1. NiSbSe [P213], (001) surface, 9.0 Å film: DFT-r2SCAN density of states within about 0.2 eV of the Fermi level 0.433 states/eV per atom
2. MoN$_2$V(10$\bar{1}$0) surface [P6$_3$/mmc], film thickness 7.3 Å: DFT (LDA) work function 5.09 eV
3. Al$_2$LaO$_{12}$Y$_5$ [Cm]: DFT-r2SCAN density 5.122 g/cm³, mean distance to the nearest neighbour 1.995 Å, lattice constant a 11.24 Å, lattice constant b 8.844 Å, lattice constant c 5.407 Å, β of the conventional cell 90.38 °
4. Ge$_7$SeTe$_6$ [R3], neutral Se-on-Te antisite ($\mathrm{Se_{Te}}$) (site 1 of 2), relative to the pure elements, supercell of 28 atoms: PET-OMat-S (machine-learned potential) defect formation energy -0.19 eV
5. Ba$_2$I$_2$O [Ibam], neutral I-site vacancy ($\mathrm{V_{I}}$), supercell of 30 atoms: r2SCAN+D4 theoretical widest gap near the Fermi level 2.927 eV, theoretical gap between filled and empty levels 0.044 eV
6. Se$_4$SnZr [P2/m], two-dimensional structure, 3-layer slab: DFT (LDA) density of states within about 0.2 eV of the Fermi level 0.265 states/eV per atom
7. Mg2GeSiO6 [R3], neutral Mg-on-Si antisite, 40-atom cell, from the pure elements: DFT-r2SCAN (remark: doubtful: it includes the strain energy of another functional's geometry) defect formation energy 5.78 eV
8. TaMo4 [I4/m]: PET-OMAD-S (machine-learned potential) energy of formation -0.09 eV per atom
9. gallium antimonide (GaSb), (110) slab, film thickness 6.6 Å: r2SCAN+D4 ionization potential 4.77 eV [experimental value: ionisation energy = 4.76 eV (single crystal, (110) face, photoelectric threshold)]
10. AsGa$_4$Sb$_3$ [R3m], neutral As-site vacancy ($\mathrm{V_{As}}$), supercell of 32 atoms: DFT (LDA) (remark: doubtful) density of states within about 0.4 eV of the Fermi level 0.158 states/eV per atom
11. GeSiW [I4mm], neutral Ge-site vacancy ($\mathrm{V_{Ge}}$), relative to the pure elements, supercell of 27 atoms: DFT-PBE (remark: doubtful: it includes the strain energy of another functional's geometry) defect formation energy 1.47 eV
12. GeSiO4 [P21]: DFT-PBEsol shortest distance between two atoms 1.619 Å
13. hcp cadmium metal: PET-MAD-S 1.6 (machine-learned potential) volume 22.3 Å³ per atom [experimental value: volume = 21.59 Å³/atom (diffraction)]
14. manganese(II) sulfide (MnS) [I$\bar{4}$m2], Zn replacing Mn ($\mathrm{Zn_{Mn}}$), substitution level 1/16: DFT-HSE06 theoretical widest gap near the Fermi level 3.336 eV, theoretical gap between filled and empty levels 3.336 eV, net spin moment of the cell 5 μB, largest spin moment on one atom 4.255 μB
15. SnGeTe2 [C2/m], (11-20) surface, 8.6 Å film: DFT (LDA) ionization potential 4.54 eV
16. Al$_2$NP(11$\bar{2}$0) surface [R$\bar{3}$m], film thickness 7.8 Å: DFT-PBEsol theoretical band gap 0.00 eV
17. PtSeTe [P3m1], Bi replacing Te ($\mathrm{Bi_{Te}}$), substitution level 1/9: DFT-PBE substitution energy 0.21 eV
18. AuLa$_2$Pt$_3$Si$_2$Sn$_2$ [C2]: SCAN density of states within about 0.4 eV of the Fermi level 0.438 states/eV per atom
19. Ni$_3$Sn$_4$(001) surface [C2/m], film thickness 10.2 Å: DFT-PBE work function 4.26 eV
20. AlBN$_2$ [R3m], neutral N-site vacancy ($\mathrm{V_{N}}$) (next to 1 Al and 3 B), supercell of 28 atoms: TPSS (remark: doubtful: the moment doesn't fit the electron count, so bands are partly filled on this k-mesh) net spin moment of the cell 0.531 μB, largest spin moment on one atom 0.050 μB
21. hausmannite (trimanganese tetraoxide): WC largest spin moment on one atom 3.939 μB [experimental value: ordered moment = 4.2 μB (give or take 0.1, for Mn²⁺ on the tetrahedral site, the largest, at 10 K, by neutron diffraction, on a powder of the natural mineral)]
22. AsNiRh(100) surface [P4/nmm], film thickness 8.9 Å: DFT-r2SCAN (remark: doubtful: it includes the strain energy of another functional's geometry) surface energy 1.66 J/m²
23. CoMnP [Pnma]: PW91 density of states within about 0.4 eV of the Fermi level 0.587 states/eV per atom, spin polarisation near the Fermi level -14.14 %, largest spin moment on one atom 2.497 μB
24. titanium monoselenide (TiSe) [P6$_3$/mmc]: DFT-PBEsol density of states within about 0.4 eV of the Fermi level 0.608 states/eV per atom